With r²SCAN+rVV10, we obtain for monoclinic BiPb₂PS₆ [C2/m] (with the lattice vectors of Pb₂BiSbS₆) (remark: doubtful) an electronic density of states near the Fermi level (within about 0.2 eV) of 0.247 states/eV per atom.

With CHGNet 0.3.0+D3(BJ) (machine-learned potential), we obtain for CdI2-type MgI₂ [P3̄m1] ((0001) plane strained biaxially by -2%) a volume per atom of 32.6 Å³ per atom. Measurements on unstrained MgI2 (P-3m1) find a volume of 34.18 Å³/atom (150 K, diffraction).

Calculations on monoclinic ZrHfCl₈ [P2] with HSE yield a calculated energy band gap of 4.90 eV.

With PET-MAD-S 1.6 (machine-learned potential), we obtain for monoclinic Al₄GaInN₆ [Cm] (uniaxial strain ε = -1.5% along [100]) a volume per atom of 11.3 Å³ per atom.

With GGA-PBEsol, we obtain for tetragonal SnZrSr₂O₆ [P4/m] ((110) plane strained biaxially by -1%) a mh* (harmonic average over directions) of 1.121 m₀, an elastic strain energy of 3.310 meV/atom and a mean in-plane stress σ∥ (positive = tensile) of -3.711 GPa.

With r²SCAN, we obtain for hexagonal NiRu₅ [P6̄m2] an electronic density of states near the Fermi level (within about 0.2 eV) of 0.902 states/eV per atom.

With GGA-PBE, we obtain for orthorhombic Zn₃SSeTe [Imm2] an electron effective mass m* of 0.10 m₀.

Calculations on a sheet of TiMo3S6Se2 (+1% biaxial strain in its plane) with GFN1-xTB (tight binding) yield an elastic strain energy of 1.702 meV/atom and a mean in-plane 2D stress (positive = tensile) of 0.781 N/m.

With DFT-LDA, we obtain for triclinic InAlGa₂Y₂N₆ [P1] (uniaxial strain ε = +1.5% along [001]) a calculated energy band gap of 2.28 eV.

Calculations on rhombohedral GeSi₄ [R3̄m] with optB88-vdW yield a volume per atom of 21.0 Å³ per atom.

With PBE+D3(BJ), we obtain for tetragonal BiLiO₂ [P4mm] (remark: doubtful: the cell is unstable against strain in DFT) an elastic constant C11 of 114.7 GPa, an elastic constant C12 of 124.0 GPa, an elastic constant C13 of 13.39 GPa, an elastic constant C33 of 50.66 GPa and an elastic constant C44 of 7.60 GPa.

With GGA-PBEsol, we obtain for rhombohedral Co₈TaTi₃ [R3m] an electronic density of states near the Fermi level (within about 0.4 eV) of 1.397 states/eV per atom and a degree of spin polarisation around EF of -3.93 %.

With r²SCAN, we obtain for orthorhombic ReVO₄ [Cmcm] a maximum spin magnetic moment on a single atom of 1.700 Bohr magnetons.

With r²SCAN, we obtain for hexagonal MgSe [P6₃mc] an electron effective mass m* of 0.22 m₀.

Calculations on an ultrathin sheet of GaTe (isotropic in-plane strain of +1.6%) with GGA-PBE yield an electron affinity (EA) of 4.00 eV.

Calculations on orthorhombic Ni₂CoGeSi₂ [Pmm2] (at 4 GPa) with GGA-PBEsol yield a calculated energy band gap of 0.00 eV.

Calculations on monoclinic Ag₅In₃O₄ [C2/m] with MACE-MPA-0 (machine-learned potential) (remark: without LO-TO splitting) yield a highest-frequency Γ mode without LO–TO splitting of 443 cm-1.

With MACE-MPA-0 (machine-learned potential), we obtain for orthorhombic Co₃Rh [Pmm2] a volume per atom of 11.9 Å³ per atom.

With GGA-PBE, we obtain for L12 Ni₃Si (+3.6% biaxial strain parallel to (111), zero out-of-plane strain) (remark: without LO-TO splitting) a highest-frequency Γ mode without LO–TO splitting of 273 cm-1.

With MACE-MPA-0 (machine-learned potential), we obtain for cubic SiGe₃C₄ [P4̄3m] a volume per atom of 11.9 Å³ per atom.

Calculations on trigonal Ga₃InSe₄ [P3m1] (with the lattice vectors of InGa₃S₄) with HSE yield a calculated energy band gap of 1.44 eV.

Calculations on tetragonal Zr₃HfO₈ [P4̄m2] with GGA-PBE yield a volume per atom of 11.5 Å³ per atom.

With GGA-PBE, we obtain for WMoN2 [Imm2] (+1.2% uniaxial strain along [010]) a volume per atom of 10.3 Å³ per atom.

Calculations on rhombohedral Mg₆S₄TeSe [R3] with HSE06@PBE yield a calculated lowest direct bandgap of 3.560 eV.

With GGA-PBE, we obtain for cubic TiBaO₃ [Pm3̄m] ((111) plane strained biaxially by -3%) an elastic strain energy of 29.22 meV/atom and a mean in-plane stress σ∥ (positive = tensile) of -12.22 GPa.

Calculations on monoclinic GaInO₃ [Cm] (uniaxial strain ε = +1% along [001]) with GGA-PBEsol yield an electron effective mass m* of 0.18 m₀.

With r²SCAN, we obtain for diamond cubic Si [Fd-3m] a calculated energy band gap of 0.77 eV. In experiments on it, the band gap is 1.12 eV (diamond cubic, 300 K, absorptance spectroscopy with Tauc analysis).

Calculations on tetragonal InLaSb [I4₁md] (at 2 GPa) with GGA-PBE yield a volume per atom of 30.3 Å³ per atom.

Calculations on tetragonal Nb₂TaK₃O₉ [P4/mmm] with GGA-PBEsol yield a lowest zone-center optical phonon frequency (negative if imaginary) of -178.9 cm-1.

Calculations on Hg5S4Se [R3m] with PET-MAD-S 1.6 (machine-learned potential) yield a VRH shear modulus G of 12.52 GPa, a VRH-averaged elastic modulus E of 34.76 GPa, an elastic constant C11 of 70.01 GPa, an elastic constant C12 of 46.50 GPa, an elastic constant C13 of 38.34 GPa and an elastic constant C33 of 80.35 GPa.

With GGA-PBEsol, we obtain for tetragonal Cu₃Ni₃Co₂ [P4mm] ((110) plane strained biaxially by -1%) an out-of-plane strain normal to (110) of 1.314 %.

Calculations on Ga [Im-3m] with GGA-PBEsol yield a density of 6.394 g/cm^3, an average nearest-neighbor distance of 2.865 Å, a lattice parameter along the a axis of 3.308 Å and a minimum pair distance r_min around Ga sites of 2.865 Å. Experimentally, Ga (face-centred orthorhombic, Cmce) has a density of 5.91 g/cm³ (293 K).